Computed values

1. orthorhombic Ti2TaVO8 (#25): PET-OMat-S (machine-learned potential) volume 18.1 Å³ per atom
2. rhombohedral Ge2SiC (#160): LDA volume 16.1 Å³ per atom
3. triclinic Mo3Se2S4 (#1): SevenNet-l3i5+D3(BJ) (machine-learned potential) volume 18.2 Å³ per atom
4. tetragonal PtGe4 (#125): PBEsol volume 17.6 Å³ per atom
5. orthorhombic TiC2O6 (#21): PBE volume 11.6 Å³ per atom
6. orthorhombic HfZr2N3 (#71): PET-OMAD-S (machine-learned potential) volume 11.6 Å³ per atom
7. tetragonal HfTiO4 (#119): optB88-vdW volume 12.9 Å³ per atom
8. monoclinic WP2: PBEsol volume 14.4 Å³ per atom [experiment: volume = 14.60 Å³/atom (diffraction)]
9. L10 CoPt (#123): MEAM (force field) volume 13.5 Å³ per atom [experiment: volume = 13.34 Å³/atom (diffraction)]
10. monoclinic H4SnN2F2 (#12): SevenNet-l3i5+D3(BJ) (machine-learned potential) volume 9.5 Å³ per atom [experiment: volume = 9.46 Å³/atom (293 K, diffraction)]
11. monoclinic Pb2Sn4Se3Te3 (#10): SevenNet-0 (machine-learned potential) volume 31.1 Å³ per atom
12. GaBAl6N8 (F-43m): PET-OMat-S (machine-learned potential) volume 10.2 Å³ per atom
13. rhombohedral InBP2 (#160): PBEsol volume 17.8 Å³ per atom
14. PtPdTe4 (P21/c): PET-OMAD-S (machine-learned potential) volume 23.8 Å³ per atom
15. TiW4 (C2/m): PBE volume 16.1 Å³ per atom
16. α-Ti: PBEsol volume 16.7 Å³ per atom [experiment: volume = 17.64 Å³/atom (diffraction)]
17. Cs4SnTe2S2 (Cmm2): PET-OMAD-S (machine-learned potential) volume 42.8 Å³ per atom
18. hexagonal CdZn2Se3 (#186): r2SCAN volume 24.7 Å³ per atom
19. tetragonal Pb2SeS (#123): PBE volume 28.7 Å³ per atom
20. Sn2GeSi3N8 (Pm): PET-OMat-S (machine-learned potential) volume 12.8 Å³ per atom
21. delta-WN (P-6m2): PBE volume 10.4 Å³ per atom [experiment: volume = 10.23 Å³/atom (diffraction)]
22. monoclinic RuCo2NiSi8 (#8): MACE-MPA-0 (machine-learned potential) volume 13.6 Å³ per atom
23. wurtzite CdTe: SevenNet-0 (machine-learned potential) volume 36.4 Å³ per atom [experiment: CdTe (F-43m): volume = 34.01 Å³/atom (diffraction)]
24. rhombohedral CoNiSi4 (#166): GFN1-xTB (tight binding) volume 14.2 Å³ per atom